Q: What does r2SCAN give for La4Rh3 (space group I-43d)?
A: The volume per atom is 25.9 A^3/atom.
In experiments on it, the volume is 25.70 Å³/atom (diffraction).

Task: estimate the HSE06 result for BaNd2MnO5 (space group I4/mcm, no. 140) (temperature: 300) (remark: without scattering by spins).
Answer: κph at room temperature along the most thermally conductive direction, from the BTE at the HSE06 level 1.83 W/(m·K), isotopically pure mean κL at room temperature (HSE06, BTE) 1.82 W/(m·K), lattice thermal conductivity along the a axis at room temperature from the Boltzmann transport equation with HSE06 1.81 W/(m·K), HSE06-BTE κl ∥ b at room temperature 1.81 W/(m·K) and c-axis κl at room temperature obtained by solving the BTE at the HSE06 level 1.83 W/(m·K)

Q: What does PBEsol give for Ta6Si2O9N2 (space group P-3m1, no. 164)?
A: The volume per atom is 11.3 A^3/atom.

Q: What does r2SCAN give for marcasite-type OsP2 (space group Pnnm)?
A: The formation energy is -0.61 eV/atom.
Experimentally, it has a formation enthalpy of -31.5 kcal/mol (298 K).

Q: What does r2SCAN+D4, from the optical spectrum give for AgTe2 (space group P-3m1, no. 164) (wavelength: 633, thickness: 10)?
A: The plasma frequency of the Drude term is 6.92 eV.

Task: estimate the r2SCAN+U result for Ba4SrFeSb2O12 (space group I4/mmm, no. 139).
Answer: B0 125 GPa

Task: estimate the r2SCAN result for SrP (space group P-62m, no. 189) (carriers: holes, per-atom: 0.1).
Answer: superconducting Tc at 0.1 holes/atom (r2SCAN) 0.0 K, r2SCAN-based critical temperature for superconductivity in anisotropic theory under p-type doping of 0.1 holes per atom 0.0 K, r2SCAN electron-phonon coupling constant λ at a doping of 0.1 holes per atom 0.28 and logarithmic average frequency of the Eliashberg function α²F(ω) from r2SCAN with 0.1 doped holes per atom 14.6 meV

Task: estimate the r2SCAN result for BiSb7O19 (space group Pc, no. 7).
Answer: formation energy -1.42 eV/atom

Task: estimate the r2SCAN result for HfGeBr6 (space group R3).
Answer: calculated density 4.58 g/cc, ΔE vs. competing phases -17 meV/atom and cohesive energy 3.52 eV/atom

Task: estimate the r2SCAN result for alpha-PbO2-type tin(IV) oxide (space group Pbcn, no. 60) (temperature: 300).
Answer: lattice thermal conductivity along the most conductive direction at room temperature (BTE, r2SCAN) 31.25 W/(m·K), mean κ_lat at room temperature with no phonon–isotope scattering (r2SCAN phonon BTE) 29.07 W/(m·K), 4ph scattering rate Γ_4ph normalised by the total rate for heat-carrying modes at room temperature (BTE with r2SCAN force constants) 2.5 %, r2SCAN BTE mean free path Λ50 at 50% thermal conductivity accumulation at room temperature 96.7 nm, aa component of the lattice thermal conductivity tensor at room temperature (BTE with r2SCAN force constants) 27.58 W/(m·K) and lattice contribution to the thermal conductivity along b at room temperature (Boltzmann transport, r2SCAN meta-GGA) 25.14 W/(m·K)
Experimentally, SnO2 (rutile, P42/mnm) has a thermal conductivity of 55 W/(m K) (in the basal plane).

Task: estimate the r2SCAN result for Mo2Tc (space group I4/mmm, no. 139).
Answer: calculated density 10.53 g/cc, ΔE vs. competing phases 53 meV/atom, cohesive energy 5.79 eV/atom and electronic DOS g(EF) 0.86 per eV per atom

Task: estimate the r2SCAN, at 300 K with vibrations result for chalcopyrite CdSiAs2 (space group I-42d).
Answer: V(300 K) from r2SCAN with phonon contributions 24.11 A^3/atom

Q: What does r2SCAN give for ErNiZnSi2 (space group P4/nmm, no. 129)?
A: The volume per atom is 15.4 A^3/atom.

Task: estimate the Meep, on r2SCAN with the gap of HSE06 result for Sr8Zr2Ta19Fe19Co2Sb21S8 (space group Imm2, no. 44) (gap: HSE06).
Answer: mask's best-focus shift between two pitches 6.3 nm and contrast of the reticle's dense line/space pattern 94.6 %

Q: What does r2SCAN give for HgGe5Si2SbAs (space group C2, no. 5)?
A: The magnetization M is 0.00 μ_B/atom.

Q: What does phonons at Γ and the response to a field (r2SCAN+rVV10) give for Hg3ZnS4 (space group P3121, no. 152)?
A: The effective POP energy is 14 meV.

Task: estimate the r2SCAN result for PtZn4(24-1) surface (space group Cm, no. 8).
Answer: γ_surf 1.23 J/m2

Task: estimate the r2SCAN result for Na4Ca4Mn8Sn3Sb5 (space group P4mm, no. 99).
Answer: B0 42 GPa

Q: What does r2SCAN give for ZrTa2O7 (space group C2)?
A: The volume per atom is 14.0 A^3/atom.

Q: What does r2SCAN give for Mg3VS4 (space group Pm-3m, no. 221)?
A: The shear elastic modulus is 59 GPa and the Young modulus is 142 GPa.

Q: What does r2SCAN give for Sc2Si3O9 (space group P-1, no. 2)?
A: The formation energy is -3.33 eV/atom.

Q: What does Boltzmann equation in r2SCAN give for TiPdPb (space group P-4m2) (temperature: 300)?
A: The mean phonon Γ/ω at room temperature (r2SCAN BTE) is 1.67 %.

Q: What does perturbation theory (r2SCAN) give for Tl2CuZnScTe4 (space group R3m, no. 160) (temperature: 600, bands: hse06, carriers: holes, doping: 19)?
A: The ε∞ (AMSET input) is 10.4.

Task: estimate the PBE0, of the electrons alone, at long wavelengths result for hafnium(IV) oxide (space group I4/m, no. 87).
Answer: refraction index 1.755 and birefringence Δn 0.004
Measurements on HfO2 (phase not stated) find a refractive index of 1.95 (infrared).

Q: What does r2SCAN give for Li12U3WN12 (space group Im-3m, no. 229)?
A: The volume per atom is 11.3 A^3/atom.

Q: What does r2SCAN+rVV10 give for K6InO3 (space group C2/m)?
A: The calculated density is 1.83 g/cc, the cohesive energy is 2.72 eV/atom and the electronic DOS g(EF) is 0.257 per eV per atom.

Task: estimate the PBEsol result for the (001) surface of Ti3Re6Al (space group Amm2).
Answer: γ_surf 2.83 J/m2

Q: What does r2SCAN give for BaAu6In4 (space group P-6, no. 174)?
A: The formation energy is -0.41 eV/atom.

Q: What does r2SCAN give for SiOS (space group P41, no. 76)?
A: The B0 is 29 GPa.

Task: estimate the r2SCAN result for BaPd3Sb4 (space group Cmcm).
Answer: B0 72 GPa

Task: estimate the HSE06 result for Y4C3 (space group I-43d, no. 220).
Answer: electron Fermi-surface complexity factor calculated with the HSE06 hybrid functional 3.1, minimum eigenvalue of the electron effective mass tensor at the HSE06 level 0.33 m_0, largest principal electron effective mass (HSE06) 0.33 m_0, min[E_CB2(k) − E_CB1(k)] for k near the CBM (HSE06) 0.00 eV, assured n-type complexity factor calculated with the HSE06 hybrid functional 3.1 and assured HSE06 electron DOS effective mass 0.71 m_0

Task: estimate the r2SCAN result for Ba4PbBi3O12 (space group R-3, no. 148).
Answer: magnetization M 0.00 μ_B/atom